Within r2SCAN, LiSi2P3(110) [Cmc2_1] is found to have a surface energy σ of 0.67 J/m^2. LiFe7Co16Sn7P [I4mm] was studied in r2SCAN, where its K0 equals 179 GPa. Within r2SCAN, magnetoplumbite-type strontium hexaaluminate is found to have an electronic contribution to the dielectric constant from r2SCAN of 3.09. Zn7Ni8Mn(CN)32 [P-42m] was studied in r2SCAN (remark: the magnetic order is undecided), where its total magnetic moment per atom equals 0.06 μ_B/atom. claudetite II (arsenic(III) oxide) was studied in r2SCAN, where its static dielectric constant ε0 equals 6.6. When As2O3 (senarmontite type, Fd-3m) is measured, the static permittivity is 3.3. Within r²SCAN+rVV10, NaW2O4F5 [P1] is found to have an atomic volume of 14.2 A^3/atom. Within r2SCAN, tetragonal triiron boride(110) [I-4] is found to have a WF of 4.23 eV. Pt3PbSb2(010) [Cmcm] was studied in r2SCAN (remark: on (010), nearest to Pt and Sb), where its energy of dissociatively adsorbed H2S with adjacent fragments, using the r²SCAN functional equals -0.23 eV. FeGaAlSe4 [P3m1] was studied in r2SCAN, where its total magnetic moment per atom equals 0.00 μ_B/atom. HgZr3N2 [P63/mmc] was studied in r2SCAN, where its atomic volume equals 15.6 A^3/atom. Sr2EuBiO6 [P2_1/c] was studied in r2SCAN (remark: the magnetic order is undecided), where its total magnetic moment per atom equals 0.60 μ_B/atom. WIr2 [P21/m] was studied in r²SCAN, from the Fermi surface, where its mean plasma frequency equals 2.57 eV. Ge2TeSe [Pmc21] was studied in r²SCAN+rVV10, where its formation energy per atom equals -0.10 eV/atom. GeS (germanium monosulfide) [P6_3mc] was studied in HSE06+D3, where its atomic volume equals 26.2 A^3/atom. Measurements on GeS (Pnma) find a volume of 20.48 Å³/atom (diffraction). Within r2SCAN, Hf5Ge3B [P6_3/mcm] is found to have a D_calc of 12.00 g/cm³, an energy relative to competing phases of 10 meV/atom, a cohesive energy of the solid of 6.32 eV/atom and an electronic DOS g(EF) of 0.53 per eV per atom. Within r2SCAN, α-SnO [P4/nmm] is found to have a formation energy per atom of -1.36 eV/atom. Experimentally, it has a formation enthalpy of -285.8 kJ/mol, or -1.481 eV/atom (romarchite).